DFT results

Task: estimate the DFT (PBEsol) result for MgCdLi2 [F-43m, cubic].
Answer: average volume per atom 18.8 A^3/atom

Task: estimate the PET-OMat-S (machine-learned potential) result for CuFe3 [Cmcm, orthorhombic].
Answer: average volume per atom 11.7 A^3/atom

Q: What does SG4 give for AlHf4C2Se [P-6m2, hexagonal] (+0.75% biaxial strain in the (0001) plane)?
A: The average volume per atom is 16.0 A^3/atom.

In the lab, IrNbSi (Pnma) shows a volume of 14.76 Å³/atom (diffraction).
Task: estimate the r2SCAN+SOC result for IrNbSi [Pnma, orthorhombic].
Answer: average volume per atom 14.8 A^3/atom

Task: estimate the DFT (r2SCAN) result for GaIn3NAs3 [R3m, rhombohedral].
Answer: average volume per atom 24.2 A^3/atom

In experiments on unstrained AlRu (Pm-3m), the volume is 13.39 Å³/atom (diffraction).
Q: What does DFT (r2SCAN) give for B2 AlRu (-0.8% biaxial strain in the (110) plane)?
A: The average volume per atom is 13.1 A^3/atom.

Q: What does PET-OMAD-S (machine-learned potential) give for Zr5Sb4 [P63/mcm] (-2% biaxial strain in the (11-20) plane)?
A: The average volume per atom is 21.0 A^3/atom.

Experimentally, CO2 (Pa-3) has a volume of 14.82 Å³/atom (150 K, diffraction).
Task: estimate the SevenNet-0+D3(BJ) (machine-learned potential) result for CO2 [P42/mnm].
Answer: average volume per atom 14.4 A^3/atom

Task: estimate the DFT (r2SCAN) result for CrAgRb2I6 [P-3m1, trigonal] (no spin).
Answer: average volume per atom 39.3 A^3/atom

Task: estimate the DFT (r2SCAN) result for LiNbO3-type TiZnO3 [R3c, rhombohedral] (+3.6% uniaxial strain along [0001]).
Answer: average volume per atom 10.5 A^3/atom

Q: What does DFT (r2SCAN) give for MoZnN2 [P3m1, trigonal]?
A: The average volume per atom is 10.1 A^3/atom.

Q: What does DFT (PBEsol) give for BeRbP [P63/mmc, hexagonal]?
A: The average volume per atom is 21.8 A^3/atom.